Simulation summary

According to PBEsol, monoclinic Pb$_{4}$Se$_{3}$Te (C2/m) has an average volume per atom of 29.6 Å3/atom.
At the PBEsol level, VWN (P31m) shows an average volume per atom of 11.2 Å3/atom.
According to HSE06, tetragonal TaIr$_{2}$Ga intermetallic (I4/mmm) has an average volume per atom of 14.9 Å3/atom.
At the TM level, La2YO3 (P-3m1) shows an average volume per atom of 15.8 Å3/atom.
At the r2SCAN+SOC level, tetragonal LaY$_{2}$Au$_{2}$Zn intermetallic (I4mm) shows an average volume per atom of 24.1 Å3/atom.
According to r2SCAN, hexagonal ZnS (zinc sulfide) (P6$_{3}$mc) (+2% biaxial strain in the (0001) plane) has an average volume per atom of 20.1 Å3/atom. In experiments on unstrained ZnS (16-layer polytype, P63mc), the volume is 19.78 Å³/atom (diffraction).
According to PBEsol, rhombohedral LiIrBi$_{2}$O$_{6}$ (lithium iridium bismuth oxide) (R3) has an average volume per atom of 12.5 Å3/atom.
At the vdW-DF3-opt2 level, tetragonal Li$_{2}$NaAuO (lithium sodium gold oxide) (P4/mmm) shows an average volume per atom of 14.5 Å3/atom.
According to PET-OMat-S (machine-learned potential), tetragonal NaLiSe (sodium lithium selenide) (P4/nmm) has an average volume per atom of 20.4 Å3/atom.
At the PBEsol level, orthorhombic RbC (rubidium carbide) (Immm) shows an average volume per atom of 29.4 Å3/atom.
According to PBEsol, cubic MgPdCuSi (magnesium palladium copper silicide) (F$\bar{4}$3m) has an average volume per atom of 13.7 Å3/atom.
According to r2SCAN, orthorhombic BeMn$_{2}$O$_{3}$ (beryllium manganese oxide) (Imm2) (remark: not the ground state) has an average volume per atom of 10.9 Å3/atom.